Computed values

1. Bi2WO6 (Pca21), at the r2SCAN geometry: DD-r2SCANH with spin-orbit coupling calculated band gap 3.73 eV
2. sphalerite ZnTe: BLYP (remark: without LO-TO splitting) top optical phonon 152 cm-1; vs observed: highest zone-centre phonon = 176.8 cm⁻¹ (inelastic neutron scattering at room temperature)
3. stibnite-type Bi2S3: PBE0 (remark: of the electrons alone, at long wavelengths) refractive index 3.12, birefringence 0.674
4. α-WSi2: HSE06, corrected for spin-orbit coupling energy of formation -0.35 eV/atom; vs observed: formation enthalpy = -22.4 kcal/mol (298 K)
5. siderite (FeCO3) (R-3c): r2SCANh, Reuss's bound, as under hydrostatic pressure bulk modulus 123 GPa; vs observed: bulk modulus = 123.7 GPa (siderite, isotropic polycrystal average)
6. Ni2ZrSn (Fm-3m): PBE0 volume 15.3 Å³/atom; vs observed: volume = 15.45 Å³/atom (diffraction)
7. LiMgVO4 (Cmcm): B3LYP static permittivity 9.4; vs observed: static permittivity = 9.1 (microwave dielectric measurement)
8. CaGa2O4 (Pna21): PBE0 volume 13.2 Å³/atom; vs observed: volume = 12.69 Å³/atom (diffraction)
9. CrF2 (P21/c): vdW-DF3-opt2 spin moment of Cr 3.03 μB; vs observed: ordered moment = 3.6 μB (monoclinic distorted rutile, for Cr, neutron powder diffraction)
10. CsTmZnTe3 (Cmcm): vdW-DF-cx volume 34.3 Å³/atom; vs observed: volume = 34.86 Å³/atom (153 K, diffraction)
11. antifluorite Li2Te (Fm-3m): HSEsol calculated least direct gap 4.01 eV
12. Ba3GeS5 (Pnma): HSE06+D3 calculated least direct gap 3.31 eV; vs observed: band gap = 3.0 eV (orthorhombic, single crystal)